Simulation summary

crystal  space group  system  functional  remark  result  expt.
Pb4SnS3Te2  Imm2  -  TASK  doubtful: the cells may differ in a second way, such as a distortion that only some of them made, so their differences needn't come from the stated change  hole effective mass (harmonic mean over directions) 0.146 m_0  -
Al6P5As  P-4m2  -  PBEsol  -  shear sound speed (polycrystalline) 4.141 km s⁻¹; θD^el 498.9 K  -
chalcostibite CuSbS2  -  biaxially strained by -1% in the (001) plane  r2SCAN  -  energy difference ΔE with respect to the unstrained lattice 1.417 meV/atom; average in-plane stress (tensile positive) -1.101 GPa  -
Sn5Ge2Si3  Imm2, orthorhombic  -  GFN1-xTB (tight binding)  -  volume per atom 27.6 Å³ per atom  -
Hf3Nb5Ru4  I4/mmm, tetragonal  +1% strain applied along the [001] axis  v2-sregTM  -  mean density of states in a window of roughly ±0.4 eV centred on EF 0.763 states/eV per atom  -
MgHgZn2Te3Se  Cm  -  HSE06  -  hole effective mass (harmonic mean over directions) 0.282 m_0; GH 19.11 GPa; Young's modulus (Voigt–Reuss–Hill average) 50.25 GPa; highest zone-center phonon frequency of the computed cell 282.9 cm^-1; mixing energy relative to MgHgZn2Se4 and MgHgZn2Te4 in the I-42m structure 8.701 meV/atom; VRH Poisson's ratio 0.315  -
Cu2CaGeTe4  I-42m, tetragonal  biaxially strained by -2.4% in the (100) plane  r²SCAN+D3(BJ)-ATM+SOC  -  energy difference ΔE with respect to the unstrained lattice 3.665 meV/atom; average in-plane stress (tensile positive) -0.823 GPa  -
Y2O2ClBr  P4mm, tetragonal  -  r2SCAN  -  electron effective mass m* 0.72 m_0  -
CdHgZn2Se4  P-42m, tetragonal  -  HSE06  without LO-TO splitting  maximum zone-center phonon frequency (no LO-TO splitting) 196 cm^-1  -
Ni2AgIn  P4/mmm, tetragonal  -  HSE06  -  compression modulus 135 GPa  -
Ba3SrCaO5  Cm, monoclinic  -  HSE06  -  highest zone-center phonon frequency of the computed cell 351.8 cm^-1  -
Mg2SiO4  P-3m1, trigonal  -  r2SCAN  -  volume per atom 10.4 Å³ per atom  Mg2SiO4 (Pnma): volume = 10.31 Å³/atom (77 K, diffraction)
Pd2Si  Fm-3m, cubic  -  HISS  without LO-TO splitting  maximum zone-center phonon frequency (no LO-TO splitting) 311 cm^-1  -
Mg4ClF7  Pm, monoclinic  -  r2SCAN  -  lowest optical-branch frequency at the BZ center (negative for an imaginary mode) 36.05 cm^-1; average high-frequency dielectric constant 1.982; zero-frequency electronic refractive index (directional average) 1.408  -
RuSn2  I4/mcm, tetragonal  under biaxial strain of +1.6% in the (100) plane, other dimensions fixed  PBEsol  -  lowest optical-branch frequency at the BZ center (negative for an imaginary mode) 73.89 cm^-1  -
YScPt2Sb2  P-4m2, tetragonal  -  PET-OMAD-S (machine-learned potential)  -  compression modulus 111 GPa  -
BaZrAs2  P6_3/mmc, hexagonal  -  r2SCAN  -  calculated energy gap 0.00 eV  -
SrPtZn2Ga  Imm2, orthorhombic  -  PBEsol  -  formation energy per atom -0.51 eV per atom  -
CaN2  I4/mmm  -  r2SCAN  -  elastic tensor component C13 31.50 GPa; elastic tensor component C33 345.9 GPa; elastic tensor component C44 24.61 GPa; VRH Poisson's ratio 0.291; longitudinal wave velocity of the polycrystalline aggregate 7.190 km s⁻¹; shear sound speed (polycrystalline) 3.906 km s⁻¹  -
CaZr2Pt2  I4/mmm, tetragonal  -  rVV10  -  formation energy per atom -0.83 eV per atom  -
Ba3PtO4  I4/mmm, tetragonal  -  WC  doubtful: it includes the strain energy of another functional's geometry  formation energy per atom -2.10 eV per atom  -
MgAuP  P4/nmm  -  r2SCAN  -  formation energy per atom -0.26 eV per atom  -
Zn3GaAlS6  R3m  -  r²SCAN+D3(BJ)-ATM  -  volume per atom 19.2 Å³ per atom  -
GeSi4C  Cm, monoclinic  -  HSE06  without LO-TO splitting  maximum zone-center phonon frequency (no LO-TO splitting) 747 cm^-1  -